{"formula": "MgAu2SnSSe3", "sg": "Cm, No. 8", "xc": "BEEF-vdW", "remark": "doubtful: the gap is so narrow that the bands may be inverted", "electron effective mass m* [m0]": 0.23}
{"formula": "iron indium silicide FeIn2Si", "sg": "P63/mmc, No. 194", "xc": "HSE06", "remark": "doubtful: it relaxed to a cell whose proportions differ from the given one's by over 8%; without LO-TO splitting", "highest-frequency Γ mode without LO–TO splitting [cm-1]": 303}
{"formula": "sodium iron oxide NaFeO3", "sg": "R-3c, No. 167", "xc": "r²SCAN", "remark": "not the ground state", "net magnetization [μB/atom]": 0.00}
{"formula": "Cs2CuAuI6", "sg": "I4/mmm", "xc": "r²SCAN", "remark": "doubtful: two programs disagree under PBEsol", "electron effective mass m* [m0]": 0.45}
{"formula": "Sr-La-Ag-Sn compound SrLaAg2Sn2", "sg": "P-3m1, No. 164", "xc": "HISS+SOC", "atomic volume [A^3/atom]": 27.9}
{"formula": "Si3Al5", "sg": "Cmmm", "xc": "SCAN", "formation energy from the elements [eV atom⁻¹]": 0.19}
{"formula": "BeCdGe2As4", "sg": "I-4", "xc": "PET-OMat-S (machine-learned potential)", "elastic stiffness coefficient c44 [GPa]": 42.41, "polycrystalline Poisson's ratio ν (Hill average)": 0.261, "polycrystalline longitudinal sound velocity [km s⁻¹]": 4.510, "polycrystalline transverse sound velocity [km s⁻¹]": 2.564, "Debye temperature ΘD from the average sound velocity [K]": 297.4}
{"formula": "ordered Ga0.5Al0.5BN2", "sg": "Amm2, No. 38", "case": "biaxially strained by -2.25% in the (001) plane", "xc": "optB86b-vdW", "energy relative to the unstrained structure [meV atom⁻¹]": 13.39, "average in-plane stress (tensile positive) [GPa]": -11.56}
{"formula": "ordered Cd0.75Hg0.25S0.25Se0.5Te0.25", "sg": "Cm, No. 8", "xc": "PET-OMat-S (machine-learned potential)", "atomic volume [A^3/atom]": 30.6}
{"formula": "WZ InP", "case": "-0.8% axial strain in the [11-20] direction", "measured": "InP (P63mc): band gap = 1.42 eV (nanostructure, 300 K, photoluminescence)", "xc": "PBEsol", "theoretical band gap Eg [eV]": 0.61}
{"formula": "Ti-Ag-Au compound TiAg2Au", "sg": "Fmmm, No. 69", "xc": "LDA", "remark": "doubtful: it includes the strain energy of another functional's geometry", "mixing energy relative to TiAu3 and TiAg3 in the I4/mmm structure [meV atom⁻¹]": 3.232}
{"formula": "fluorite-type SrCl2", "measured": "band gap = 7.5 eV", "xc": "r2SCAN+D3(BJ)", "theoretical minimum direct band gap [eV]": 5.985}
{"formula": "barium sulfide BaS2", "sg": "Immm, No. 71", "case": "biaxially strained by +3.6% in the (010) plane", "measured": "BaS2 (C2/c): band gap = 2.72 eV (nanostructure, diffuse reflectance)", "xc": "DD-PBE0", "theoretical band gap Eg [eV]": 2.54}
{"formula": "Sc2Se2Te", "sg": "Immm, No. 71", "case": "under 2 GPa pressure", "xc": "HSE06", "theoretical band gap Eg [eV]": 1.25}
{"formula": "Ru-Pb compound RuPb2", "sg": "I4/mcm, No. 140", "case": "under 1.5 GPa pressure", "xc": "r2SCAN+SOC", "atomic volume [A^3/atom]": 21.4}
{"formula": "ordered Cd0.75Zn0.25O", "sg": "P-43m, No. 215", "xc": "LDA+U", "atomic volume [A^3/atom]": 14.3}